DFT results

* antiperovskite Ca₃SbN, +2% uniaxial strain along [110], other dimensions held: HSE06@PBE calculated band gap 1.32 eV
* HfTi₂Ta₃N₆ (Pmm2, No. 25), +1.5% uniaxial strain along [001]: DFT (PBE) volume 10.6 Å³ per atom
* IrCo₂ (P3̄m1, No. 164), -1.2% uniaxial strain along [0001]: DFT (PBEsol) (remark: not the ground state) density of states within about 0.2 eV of the Fermi level 1.326 states/eV per atom, mean Fermi velocity 3.209 10⁵ m/s, spin polarisation near the Fermi level -16.66 %, largest spin moment on one atom 1.593 μB, energy relative to the unstrained cell 2.467 meV/atom, uniaxial stress, positive in tension -5.291 GPa
* ordered SrHf₀.₅Zr₀.₅O₃ (C2/m, No. 12): DFT (PBEsol) (remark: doubtful) hole mass (harmonic mean over directions) 2.220 m_e
* bct Sn (I4/mmm, No. 139): r2SCAN meta-GGA (remark: doubtful: it relaxed to a cell whose proportions differ from the given one's by over 8%) elastic constant C13 47.06 GPa, elastic constant C33 84.31 GPa, elastic constant C44 6.45 GPa, Poisson's ratio (Hill average) 0.394 [measured: Sn (I41/amd): Poisson's ratio 0.36]
* LiBr (P6₃/mmc, No. 194), -3% biaxial strain in the (10-10) plane: DFT (PBE) calculated smallest direct gap 5.073 eV [measured: unstrained LiBr (Fm-3m): band gap 7.6 eV]
* In (Pmmn, No. 59), at 1 GPa: vdW-DF2 density of states within about 0.4 eV of the Fermi level 0.601 states/eV per atom, enthalpy relative to the Pm-3m structure -48.77 meV/atom
* WMo₆C₇ (P6̄m2, No. 187): revTPSS volume 10.3 Å³ per atom
* Na3HF2 (C2/m), +1.6% uniaxial strain along [100]: PET-OMAD-S (machine-learned potential) volume 13.0 Å³ per atom
* Ba₂SnTiO₆ (P4/mmm, No. 123), -0.5% biaxial strain in the (110) plane: DFT (PBE) lattice constant a 4.115 Å, lattice constant c 8.156 Å, density 6.460 g/cm³, mean distance to the nearest neighbour 2.187 Å, shortest distance from O to its first shell of neighbours 1.960 Å, longest distance from O to its first shell of neighbours 2.118 Å
* ordered Ga₀.₅Al₀.₅P₀.₅As₀.₅ (R3m, No. 160): r2SCAN meta-GGA volume 21.6 Å³ per atom
* NaV2O5 (Pmmn): r2SCAN meta-GGA largest spin moment on one atom 0.581 μB
* In₂NP (P4̄m2, No. 115): DFT (PBEsol) lattice constant a 3.847 Å, lattice constant c 5.412 Å, density 5.695 g/cm³, mean distance to the nearest neighbour 2.294 Å
* Ta₃MnAl₂B (Fd3̄m, No. 227): DFT (PBE) lattice constant a 11.76 Å
* Ta₄AlGeC₂ (P6̄m2, No. 187): PET-OMat-S (machine-learned potential) volume 14.4 Å³ per atom
* MgCu₂SnTe₄ (I4̄, No. 82): DFT (PBE) volume 30.8 Å³ per atom
* Bi4PO4Cl (C2/m): DFT (PBEsol) (remark: without LO-TO splitting) highest zone-center phonon frequency 487 cm⁻¹
* B2 AlRu, -1% uniaxial strain along [111]: DFT (PBEsol) (remark: without LO-TO splitting) highest zone-center phonon frequency 338 cm⁻¹
* LaAgO₂ (P6₃/mmc, No. 194), at 5 GPa: DFT (PBE) calculated band gap 3.02 eV
* MnPdTi2O6 (R3): DFT (PBEsol) (remark: doubtful) net magnetic moment 0.30 μB per atom
* TiF₂Br₂ (Cmmm, No. 65), +2% biaxial strain in the (010) plane: PET-OMAD-S+D3(BJ) (machine-learned potential) energy relative to the unstrained cell 8.676 meV/atom, mean in-plane stress, positive in tension 2.828 GPa
* Sr₂HfPbO₆ (P4/mmm, No. 123): DFT (PBEsol) (remark: doubtful: it includes the strain energy of another functional's geometry) formation energy -2.58 eV per atom
* CoPt₂NiSi₄ (Pm, No. 6), +6.75% shear strain between [001] and [010]: r2SCAN meta-GGA density of states within about 0.2 eV of the Fermi level 0.248 states/eV per atom
* ordered Cd₀.₅Mg₀.₅S (P6̄m2, No. 187): rev-vdW-DF2 lattice constant a 4.198 Å, lattice constant c 13.95 Å, density 3.132 g/cm³, mean distance to the nearest neighbour 2.447 Å
* YGa4N5 (C2/m): r2SCAN meta-GGA mean distance from the Ga site to its 6 nearest neighbours 2.164 Å
* W₃VS₈ (Pmm2, No. 25): DFT (PBE) density of states within about 0.4 eV of the Fermi level 0.234 states/eV per atom
* InAl3O6 (Cm): DFT (PBE) mean electron effective mass 0.34 electron masses
* TiBr₄ (C2/c, No. 15), +2.4% biaxial strain in the (001) plane: PBE+D3(BJ) energy relative to the unstrained cell 1.608 meV/atom, mean in-plane stress, positive in tension 0.444 GPa
* CdSnO₂ (P4/nmm, No. 129), at 1.5 GPa: optB88-vdW volume 16.7 Å³ per atom
* Fe₆PdNi (P4/mmm, No. 123), -1.5% biaxial strain in the (001) plane: optB88-vdW density of states within about 0.2 eV of the Fermi level 0.991 states/eV per atom, spin polarisation near the Fermi level -58.06 %, largest spin moment on one atom 2.620 μB
* Cd₃Mg₃SeTe₅ (Cm, No. 8): DFT (PBEsol) hole mass (harmonic mean over directions) 0.256 m_e
* ZrWGe (Ima2, No. 46), on the lattice of ZrWSi: RPBE density of states within about 0.2 eV of the Fermi level 0.580 states/eV per atom